First-principles data

| Crystal | Symmetry | System | Functional | Remark | Result | experimental value |
|---|---|---|---|---|---|---|
| Zr3GeO8 | I-42m | neutral Zr vacancy (4-fold site), 24-atom cell | PBEsol | - | total magnetization of the cell 4 μ_B; largest local spin magnetic moment μ<sub>spin</sub> 0.411 μ_B | - |
| MgO<sub>2</sub>Zn | No. 156 | neutral native O interstitial (O<sub>i</sub>), 36-site supercell, all Δμ = 0 relative to the elemental phases | PBE+rVV10L | doubtful: it includes the strain energy of another functional's geometry | formation energy 1.79 eV | - |
| BeS<sub>2</sub>SeZn<sub>2</sub>(010) surface | No. 44 | 16.7 Å thick | revPBE+D3(BJ) | - | electron affinity 2.96 eV | - |
| Ag<sub>4</sub>Al<sub>3</sub>GaO<sub>8</sub> | No. 166 | - | SevenNet-l3i5 (machine-learned potential) | - | cell volume per atom 11.7 Å3/atom | - |
| In2AlN3 | Cmc21 | (100) surface, 5.1 Å film | PBE | - | valence band maximum below the vacuum level 4.78 eV | - |
| Y<sub>2</sub>O<sub>3</sub> (yttrium(III) oxide) | - | thin (100)-oriented layer, thickness ≈ 11 Å | HSE06@PBE | - | computed minimum direct band gap 5.036 eV | - |
| Al<sub>3</sub>GaO<sub>6</sub> | No. 146 | neutral Al vacancy (V<sub>Al</sub>) (site 2 of 3), 40-atom simulation cell | PBE | - | largest local spin magnetic moment μ<sub>spin</sub> 0.353 μ_B | - |
| GaInS<sub>2</sub> | No. 31 | - | PBEsol | - | cell volume per atom 21.3 Å3/atom | - |
| ZnSiO<sub>3</sub> (zinc metasilicate) | No. 44 | neutral O vacancy (V<sub>O</sub>) (site 1 of 4), 30-atom simulation cell | HSE06@PBE | - | computed widest band gap in the vicinity of the Fermi level 3.312 eV; computed E<sub>gap</sub> (HOMO-LUMO) 3.312 eV | - |
| LaLuS<sub>3</sub>(100) surface | No. 11 | 13.7 Å thick | PBE+D3(BJ) | doubtful: it includes the strain energy of another functional's geometry | surface energy per unit area 0.89 J/m2 | - |
| Ba<sub>4</sub>O<sub>9</sub>Ta<sub>2</sub> | No. 176 | - | PBEsol | - | lattice parameter a 6.063 angstrom; unit cell dimension c 16.50 angstrom | a = 6.189, c = 16.128 Å (diffraction) |
| InLa<sub>3</sub>N<sub>6</sub>Sc<sub>2</sub> | No. 156 | neutral N vacancy (V<sub>N</sub>) (site 1 of 6), 36-atom simulation cell | PBE | - | average outward relaxation of the first-neighbor shell around the defect 0.186 angstrom; largest host-atom relaxation distance 0.307 angstrom | - |
| MoSTe | P63mc | - | PBE | - | computed minimum direct band gap 1.294 eV | - |
| Al2CTe | R3m | (11-20) surface, 5.5 Å film | HSE06@PBE | - | computed energy band gap 0.90 eV | - |
| PdRuSi<sub>4</sub>(11-20) surface | No. 166 | 8.1 Å thick | PBE | - | avg. NN distance r<sub>NN</sub> 2.430 angstrom; slab thickness between the outermost nuclei 6.285 angstrom; minimum atomic pair distance r<sub>min</sub> 2.358 angstrom | - |
| Cr3P | I-4 | Co substituting for Cr (next to 12 Cr and 2 P), 8.33% Co | r2SCAN | - | electronic DOS in a window of about ±0.4 eV centered on the Fermi energy 0.887 states/eV per atom | - |